Computed values

## BaMnS4Sn in Fdd2, No. 43
hybrid DFT (HSE06) results
calculated direct band gap: 3.17 eV
expt.: band gap 1.9 eV (orthorhombic)

## O7SnV2 in Pa-3, No. 205
hybrid DFT (HSE06) results
calculated direct band gap: 4.28 eV

## C2F6Na2O4Sb2 in C2/c, No. 15
hybrid DFT (HSE06) results
calculated direct band gap: 4.73 eV

## HfMgO3 in R3c, No. 161
r2SCAN0 results
calculated direct band gap: 8.19 eV
calculated energy gap including spin-orbit interaction: 8.14 eV
density ρ: 7.43 g cm⁻³
E_compound − E_competing phases: 38 meV per atom

## γ-H2Mg
hybrid DFT (HSE06) results
calculated direct band gap: 4.88 eV

## CsLiZnO2 in I-4m2
hybrid DFT (HSE06) results
calculated direct band gap: 4.20 eV
calculated energy gap including spin-orbit interaction: 4.14 eV

## Ag2BeSnTe4 in I-42m, No. 121
HSEsol results
calculated direct band gap: 0.33 eV
density ρ: 6.07 g cm⁻³
E_compound − E_competing phases: 29 meV per atom

## AgAsSe in Pbcn
hybrid DFT (HSE06) results
calculated direct band gap: 0.65 eV

## Ge2Sb2Se5 in P-3m1, No. 164
hybrid DFT (HSE06) results
calculated direct band gap: 0.46 eV

## Al2GeN4Zn in I-42m, No. 121
hybrid DFT (HSE06) results
calculated direct band gap: 4.23 eV

## B2O6SrZr in R-3, No. 148
hybrid DFT (HSE06) results
calculated direct band gap: 6.49 eV

## zincblende MgSe in F-43m, No. 216
hybrid DFT (HSE06) results
calculated direct band gap: 3.67 eV
calculated energy gap including spin-orbit interaction: 3.53 eV
expt.: band gap 4.05 eV (zinc blende, 300 K)

## Cs2Ni3S4 in Fmmm, No. 69
hybrid DFT (HSE06) results
calculated direct band gap: 2.81 eV

## N4Ta2Zn in Fd-3m, No. 227
hybrid DFT (HSE06) results
calculated direct band gap: 1.16 eV
density ρ: 9.65 g cm⁻³
E_compound − E_competing phases: 28 meV per atom

## cubic perovskite BaO3Sn
hybrid DFT (HSE06) results
calculated direct band gap: 2.93 eV
calculated energy gap including spin-orbit interaction: 2.49 eV
expt.: smallest direct gap 3.5 eV (single crystal, onset of direct absorption, approximate, ellipsometry), band gap 3.0 eV (cubic perovskite, indirect, approximate)

## CrO6Pb3 in Cmc21, No. 36
hybrid DFT (HSE06) results
calculated direct band gap: 2.40 eV

## S7Se in C2/c, No. 15
hybrid DFT (HSE06) results
calculated direct band gap: 2.96 eV

## Al2O4Sn in Ama2, No. 40
hybrid DFT (HSE06) results
calculated direct band gap: 4.73 eV

## SiTeS in P21/c
hybrid DFT (HSE06) results
calculated direct band gap: 2.89 eV

## Mg2CdTe3 in Cc
hybrid DFT (HSE06) results
calculated direct band gap: 2.65 eV

## Al2Ba3F2O5 in I4/mmm, No. 139
hybrid DFT (HSE06) results
calculated direct band gap: 5.49 eV

## Ca2Cl6Sn in P-31m, No. 162
hybrid DFT (HSE06) results
calculated direct band gap: 4.47 eV

## HfPbS3 in Pnma, No. 62
hybrid DFT (HSE06) results
calculated direct band gap: 2.17 eV

## Al2S2Se2Zn in C2, No. 5
hybrid DFT (HSE06) results
calculated direct band gap: 3.59 eV

## double perovskite La2NaO6Ru
hybrid DFT (HSE06) results
calculated direct band gap: 2.82 eV

## C6H6O8N4 in P21/c, No. 14
hybrid DFT (HSE06) results
calculated direct band gap: 5.99 eV

## Na3SbTe3 in P213
hybrid DFT (HSE06) results
calculated direct band gap: 2.17 eV

## Cu3Nb2O8 in P-1, No. 2
hybrid DFT (HSE06) results
calculated direct band gap: 3.39 eV
calculated energy gap including spin-orbit interaction: 3.30 eV
density ρ: 5.55 g cm⁻³
E_compound − E_competing phases: -1 meV per atom
expt.: Cu3Nb2O8 (P-1): band gap 2.5 eV (film, 145 nm, 295 K, UV-vis absorption edge)

## As2CaMg2 in P-3m1, No. 164
hybrid DFT (HSE06) results
calculated direct band gap: 2.40 eV
density ρ: 3.39 g cm⁻³
E_compound − E_competing phases: -105 meV per atom
expt.: density 3.4 g/cm³ (Al2CaSi2 type, X-ray density)

## Al2CS in R-3m, No. 166
hybrid DFT (HSE06) results
calculated direct band gap: 4.03 eV

## Li2Se3Sn in Cc, No. 9
hybrid DFT (HSE06) results
calculated direct band gap: 2.17 eV

## half-Heusler CaLiP
hybrid DFT (HSE06) results
calculated direct band gap: 2.92 eV